First-principles data

Q: What does RPA give for Sc5Pb3 (#193) (on the r2SCAN structure)?
A: The energy of cohesion is 4.14 eV per atom.

In experiments on ErFeO3 (Pnma), the band gap is 2.1 eV (nanostructure).
Task: estimate the B3LYP result for ErFeO3 (#62) (remark: 4f levels left out).
Answer: calculated energy gap 3.55 eV

In experiments on Pr2Te4O11 (C2/c), the volume is 15.30 Å³/atom (diffraction).
Q: What does vdW-DF2 give for Pr2Te4O11 (#15)?
A: The average volume per atom is 17.0 A^3/atom.

Q: What does DFT-HSE06 give for orthorhombic La4Ni3O10 (#64)?
A: The net spin moment is 0.24 μ_B/atom.

Measurements on Pb2(VO)3(SeO3)5 (Pnma) find a = 17.013, b = 10.71, c = 9.059 Å (293 K, diffraction, on the paper's own axes).
Q: What does BLYP give for Pb2(VO)3(SeO3)5 (#62) (remark: it relaxed far from the starting structure)?
A: The a is 18.199 Å, the lattice parameter b is 11.045 Å and the c-axis lattice parameter is 9.286 Å.

When GeSe (Pnma) is measured, a = 10.833, b = 3.836, c = 4.395 Å (orthorhombic alpha-GeSe, single crystal, 250.7 K, Pnma setting, single-crystal XRD, on the paper's own axes).
Q: What does rev-vdW-DF2 give for alpha-GeSe?
A: The a is 10.953 Å, the lattice parameter b is 3.883 Å and the c-axis lattice parameter is 4.396 Å.

In experiments on Rb4Ge(P2Se6)2 (orthorhombic), the band gap is 2.0 eV.
Q: What does LAK give for Rb4Ge(P2Se6)2 (#29)?
A: The calculated energy gap is 1.83 eV.

Task: estimate the HSEsol result for Gd-211 (BaGd2CuO5).
Answer: ΔEf -2.84 eV per atom

When FeTiO3 (R-3) is measured, the ordered moment is 4 μB (for Fe, approximate, neutron diffraction).
Q: What does PBE+D3 give for ilmenite FeTiO3 (#148)?
A: The Fe spin moment is 3.35 μB.

Q: What does DFT (LDA) give for Ni2Mo3O8 (#186)?
A: The average volume per atom is 10.2 A^3/atom.

Q: What does revTPSS give for K2Mn(SO4)2·2H2O (#2) (remark: in its own antiferromagnetic order)?
A: The net spin moment is 0.00 μ_B/atom.

Task: estimate the B3LYP result for Ca3Al2Si3O12 garnet.
Answer: calculated smallest valence-to-conduction band separation at the same k-point 7.28 eV

When NaBr (Fm-3m) is measured, the zone-centre TO phonon is 133 cm⁻¹ (table mostly at 300 K).
Q: What does LAK give for rock-salt NaBr (#225)?
A: The Γ-point TO mode frequency is 144 cm⁻¹.

Experimentally, WSe2 (P63/mmc) has a smallest direct gap of 1.62 eV (spectroscopic ellipsometry).
Q: What does DFT-HSE06 give for 2H-WSe2?
A: The calculated smallest valence-to-conduction band separation at the same k-point is 2.04 eV.

When CuAlSe2 (I-42d) is measured, the band gap is 2.67 eV (chalcopyrite).
Q: What does DD-RSH-CAM with spin-orbit coupling give for chalcopyrite CuAlSe2 (on the r2SCAN structure)?
A: The calculated energy gap is 2.97 eV.

Task: estimate the PBE0 result for Na2CdGe2Se6 (#9).
Answer: calculated smallest valence-to-conduction band separation at the same k-point 3.13 eV

In the lab, ZrO2 (Fm-3m) shows a = 5.11 Å (cubic).
Task: estimate the DFT-r2SCAN result for cubic ZrO2 (#225).
Answer: a 5.089 Å

Measurements on KBaB5O9 (P21/c) find a volume of 12.29 Å³/atom (296 K, diffraction).
Task: estimate the DFT-r2SCAN result for KBaB5O9 (P21/c).
Answer: average volume per atom 12.4 A^3/atom

In the lab, SrCN2 (R-3m) shows a = 3.973, c = 15.028 Å (293 K, diffraction).
Q: What does rVV10 give for β-SrCN2 (#166)?
A: The a is 3.963 Å and the c-axis lattice parameter is 15.218 Å.

When NiP2 (C2/c) is measured, the optical gap is 0.73 eV (300 K, direct).
Q: What does AM05 give for monoclinic NiP2 (C2/c)?
A: The calculated energy gap is 0.22 eV.

Q: What does rVV10 give for KYbSiS4 (#4)?
A: The Yb spin moment is 0.59 μB.

In experiments on LiCoO2 (R-3m), the formation enthalpy is -679.6 kJ/mol (powder, 300 K).
Q: What does DFT-PBEsol give for layered LiCoO2 (#166)?
A: The ΔEf is -1.55 eV per atom.

Measurements on Zn2MoO4(TeO3) (P21) find a volume of 14.14 Å³/atom (293 K, diffraction).
Task: estimate the BLYP result for Zn2MoO4(TeO3) (#4).
Answer: average volume per atom 15.8 A^3/atom

Task: estimate the B3LYP result for BaLa2In2Se7 (#55).
Answer: average volume per atom 29.7 A^3/atom

Task: estimate the RPBE result for zinc-blende AlP.
Answer: isotropic shear modulus 46.8 GPa, orientation-averaged Young's modulus 117 GPa, Poisson's ratio (polycrystalline average) 0.252, C11 122 GPa, C12 57.2 GPa and C13 57.2 GPa

Q: What does BEEF-vdW give for NbMn2 Laves phase?
A: The Nb spin moment is 0.07 μB and the Mn spin moment is 1.33 μB.

Measurements on Mg2Sn (Fm-3m) find a band gap of 0.21 eV (antifluorite, 298 K).
Task: estimate the r2SCANh result for antifluorite Mg2Sn.
Answer: calculated energy gap 0.52 eV

Task: estimate the PBE+D3 result for EuCdGeS4 (Ama2).
Answer: Eu spin moment 6.75 μB

Task: estimate the HSE06+D3 result for CrB (#63) (remark: in its own antiferromagnetic order).
Answer: net spin moment 0.00 μ_B/atom

Experimentally, Na2SO4 (Fddd) has a volume of 12.67 Å³/atom (diffraction).
Q: What does r2SCAN+D3 give for thenardite (Na2SO4)?
A: The average volume per atom is 12.2 A^3/atom.

Q: What does HSE06+D3 give for Ba2TbNbO6 (I4/m) (remark: of the electrons alone, at long wavelengths)?
A: The refractive index is 2.06 and the Δn is 0.0160.

As measured, KSb (P21/c) has a formation enthalpy of -82.42 kJ/mol (298.15 K, National Bureau of Standards selected value).
Q: What does rVV10 give for KSb (#14)?
A: The ΔEf is -0.47 eV per atom.